First-principles data

When the monoclinic SnGeSb2Te5 (010) surface in Cm, no. 8 (12.2 Å slab) is calculated with HSE06, the calculated VBM–CBM gap is 0.95 eV.
We ran HSE06 on the (110) surface of galena (PbS) in Fm-3m (14.6 Å film) and found that its calculated VBM–CBM gap is 0.52 eV. When bulk PbS (Fm-3m) is measured, the band gap is 0.41 eV (powder, diffuse reflectance).
When monoclinic OsSbSe in P2_1/c, no. 14 is calculated with PBE0@PBE, the calculated VBM–CBM gap is 2.44 eV.
When the monoclinic TiGe2O6 (001) surface in C2, no. 5 (17.3 Å slab) is calculated with HSEsol, the calculated VBM–CBM gap is 5.40 eV.
We ran LDA on a 2D sheet of rhombohedral ScSbSTe2 in R3m, no. 160 (3L) and found that its calculated VBM–CBM gap is 0.00 eV.
When the orthorhombic ordered Hf0.5Zr0.5O2 (100) surface in Pmmn, no. 59 (5.4 Å slab) is calculated with PBE, the calculated VBM–CBM gap is 2.53 eV.
We ran HSE06@PBE on the ZnO (10-10) surface (8.5 Å slab) and found that its calculated VBM–CBM gap is 2.64 eV. When bulk ZnO (wurtzite, P63mc) is measured, the band gap is 3.2 eV.
We ran PBEsol on a sheet of SiSeS and found that its calculated VBM–CBM gap is 2.92 eV.
We ran HSE06+D4 on the (101) surface of ZnGa2S4 in I-42m (4.6 Å film) and found that its calculated VBM–CBM gap is 3.16 eV.
We ran rev-vdW-DF2 on MgCuAl2 in Cmcm and found that its calculated VBM–CBM gap is 0.00 eV.
When the monoclinic W2MoSiGe5 (001) surface in C2, no. 5 (6.7 Å slab) is calculated with PBE0, the calculated VBM–CBM gap is 0.00 eV.
We ran PBEsol on the monoclinic Cu3In2AlO6 (100) surface in C2/m, no. 12 (5.1 Å slab) and found that its calculated VBM–CBM gap is 1.06 eV.